Computed values

According to DFT-PBEsol, AlGa2BP4 in P-42m has a V/N of 17.8 Å³ per atom.
According to Stillinger-Weber (force field), Cd₃SSe₂ in Imm2 has a V/N of 26.7 Å³ per atom.
At the bond-order (force field) level, Cd2ZnTe3 in Imm2 shows a V/N of 31.7 Å³ per atom.
At the PET-OMAD-S (machine-learned potential) level, Sn₄Pd in Ccce shows a V/N of 23.5 Å³ per atom. As measured, it has a volume of 23.55 Å³/atom (diffraction).